Computed values

Compound & Space group & System & Method & Average volume per atom [Å³ per atom] & experiment \\
\hline
Zn2Cd2SeS3 & #5 & - & Stillinger-Weber (force field) & 23.0 & - \\
Ba4SiGeS4Se4 & #6 & [010] axis strained uniaxially by -1.5% & DFT-PBEsol & 27.7 & - \\
HfAsBi & P4/nmm & - & PET-MAD-S 1.6 (machine-learned potential) & 23.9 & - \\
fluorite-type iron disilicide & - & (111) in-plane biaxial strain of -0.5% & hybrid DFT (HSE06) & 12.5 & unstrained FeSi2 (P4/mmm): volume = 12.47 Å³/atom (diffraction) \\
Mn3GaN (manganese gallium nitride) & #221 & - & DFT (r2SCAN) & 12.7 & volume = 11.85 Å³/atom (diffraction) \\
GaAlN2 & R3m & at 6 GPa & N12 & 10.4 & - \\
Mg2HgO3 & P4/nmm & - & DFT (r2SCAN) & 11.5 & - \\
GaBP2 & #160 & (0001) in-plane biaxial strain of +3% & PET-OMAD-S+D3(BJ) (machine-learned potential) & 15.9 & - \\
Bi2SrO4 & #12 & [001] axis strained uniaxially by -1% & r2SCAN+D3(BJ) & 17.8 & - \\
Ga2ScLa & #123 & - & DFT-PBEsol & 21.6 & - \\
SnAuTi4C2 & #187 & - & hybrid DFT (HSE06) & 14.2 & - \\
Ir4S3OCl4 & #156 & - & DFT (LDA) & 17.7 & - \\
MoZnN2 & #194 & (10-10) in-plane biaxial strain of -1.5% & TM & 9.6 & - \\
InK3Br4 & #139 & - & PET-OMat-S (machine-learned potential) & 37.6 & - \\
Al4Co & #139 & - & EAM (force field) & 15.5 & - \\
Ga3InAs3Sb & #156 & - & r2SCAN+SOC & 25.7 & - \\
InGa3AlSb5 & R3m & -1% biaxial strain in the (0001) plane & PET-OMat-S (machine-learned potential) & 30.9 & - \\
tetragonal barium dioxide & - & [001] axis strained uniaxially by +1.5% & MACE-MPA-0 (machine-learned potential) & 17.5 & unstrained BaO2 (I4/mmm): volume = 16.33 Å³/atom (diffraction) \\
Ni2Cu4Ti2B & #139 & - & DFT (r2SCAN) & 11.9 & - \\
Al2In2Sb3As & #160 & - & MS0 & 30.6 & - \\
NbSe2I2 & #12 & - & rev-vdW-DF2 & 30.8 & - \\
Ta2Si3C4Ge & I-4m2 & - & PET-OMat-S (machine-learned potential) & 13.8 & - \\
RbLiZnF6 & P312 & -0.75% uniaxial strain along [0001] & hybrid DFT (HSE06) & 15.9 & - \\
RuB2-type osmium diboride & - & (001) in-plane biaxial strain of -1% & TPSS & 9.0 & unstrained OsB2 (Pmmn): volume = 9.14 Å³/atom (diffraction) \\
ZrTiFeAl3 & R3m & - & DFT-PBEsol & 15.5 & - \\
BaCuAgSnGe & Imm2 & - & hybrid DFT (HSE06) & 23.7 & - \\
Sn2GaAgBa & #107 & - & optB86b-vdW & 26.4 & - \\
CuLiTi4 & #65 & - & DFT-PBEsol & 15.3 & - \\
Bi3Al3Cd2ZnSe3 & #8 & - & r2SCAN+D3(BJ)-ATM & 29.0 & - \\
Fr2RbBiH2F4 & I4/mmm & - & PET-MAD-S 1.6 (machine-learned potential) & 24.2 & - \\
BiSr4Rb3KAs3 & #107 & - & PET-OMat-S (machine-learned potential) & 42.4 & - \\
AlW2 & #140 & - & rev-vdW-DF2 & 15.3 & - \\